Simulation summary

1. BiAgCa (10-10) (space group P63mc), 8.3 Å thin film: HSEsol calculated E_gap 0.41 eV
2. ordered ZnSe0.5Te0.25S0.25 (space group Pm): HSE06 hybrid DFT calculated E_gap 1.72 eV
3. Co3NbTi2 (space group Imma): HSE06 hybrid DFT calculated E_gap 0.00 eV
4. AlCrTaC, (10-10) film, film thickness ~8 Å, plane indexed on the ordered lattice, Si replacing the outermost Al atoms: PBEsol+DMFT calculated E_gap 0.00 eV
5. ordered Si0.5Ge0.25Sn0.25 (010) (space group Fmm2), slab thickness 4.8 Å, H-passivated: HSE06 hybrid DFT calculated E_gap 1.65 eV
6. Al4GaInSe6 (space group Cm): DFT (PBEsol) calculated E_gap 1.52 eV
7. Al2ScSi2 (10-11) (space group P-3m1), 9.3 Å thin film: r²SCAN+rVV10 calculated E_gap 0.00 eV
8. ordered Cs0.5K0.375Rb0.125CdSb0.5As0.5 (space group P1): r2SCAN meta-GGA calculated E_gap 0.27 eV
9. BaPtZn3 (space group I4mm): HSEsol+SOC calculated E_gap 0.00 eV
10. CuCdAlTe3 (space group Cm): HSE06 hybrid DFT calculated E_gap 1.46 eV
11. SnLiAs (10-11) (space group R-3m), 10.8 Å thin film: GAM calculated E_gap 0.45 eV
12. Li2BaSrSb2 (space group P-3m1), (11-20) surface, 12.1 Å film: DFT (PBEsol) calculated E_gap 0.93 eV
13. SrMgAgSn2 (space group I-4m2), (100) surface, 13.8 Å film: BEEF-vdW calculated E_gap 0.00 eV
14. ordered Mg0.25Cd0.5Zn0.25O (010) (space group C2/m), 4.7 Å thin film: HISS calculated E_gap 1.27 eV
15. pyrite-type lead dioxide (001) (space group Pa-3), 10.8 Å thin film: r²SCAN+rVV10 calculated E_gap 0.35 eV [expt.: bulk PbO2 (β, P42/mnm): optical gap = 1.7 eV]
16. HfCuGe2 (space group P4/nmm), (100) surface, 5.6 Å film: HSE06 hybrid DFT calculated E_gap 0.00 eV [expt.: bulk HfCuGe2 (P4/nmm): band gap = 0 eV (a metal, no gap)]